Calculated properties

1. InAl5As3Sb3 (P3m1), neutral Al-on-Sb antisite (site 1 of 3), 36-atom cell, from the pure elements: r2SCAN defect formation energy 2.72 eV
2. X2-Y₂SiO₅ (C2/c): DD-RSH-CAM calculated max. energy gap near E_F 8.129 eV, calculated energy of the lowest unoccupied state relative to the highest occupied state 8.129 eV [experiment: optical gap 6.69 eV (8 K)]
3. Cd4S3Te (Cm), (010) surface, 4.2 Å film: HISS+SOC calculated energy band gap 3.52 eV
4. Fr₃KBr₄ (Cmmm): DD-RSH-CAM calculated energy band gap 6.85 eV
5. La₃Pd₂CuAl₃ (P6̄2m): HSE06 (remark: doubtful: it includes the strain energy of another functional's geometry) formation enthalpy -0.77 eV/atom
6. Y₄CuIn(010) (P2₁/m), film 10.4 angstroms in thickness: HSE06 (remark: doubtful: it includes the strain energy of another functional's geometry) specific surface energy 1.18 J/m^2
7. InSb₅Se₄Te₅ (Cm), 2D sheet, 2 ML: TASK calculated minimum vertical band gap 0.781 eV
8. LiZrRhPb (F4̄3m), neutral Pb vacancy (VPb), 32-atom supercell: r2SCAN average outward displacement of the defect's nearest neighbors -0.114 Å, greatest distance moved by any host atom 0.235 Å
9. Pd₃Au(100) (I4/mmm), film 3.9 angstroms in thickness: r2SCAN+SOC (remark: doubtful: it includes the strain energy of another functional's geometry) specific surface energy 1.66 J/m^2
10. In5GaSb6 (C2), (100) surface, 6.8 Å film: HISS+SOC calculated energy band gap 0.82 eV
11. ordered Cd₀.₈Hg₀.₂O(100) (C2/m), film 14.4 angstroms in thickness: PBEsol D(E) averaged from about 0.2 eV below to about 0.2 eV above E_F 0.113 states/eV per atom
12. Ba2BiSbO6 (C2/m): HSE06 calculated max. energy gap near E_F 2.856 eV, calculated energy of the lowest unoccupied state relative to the highest occupied state 2.856 eV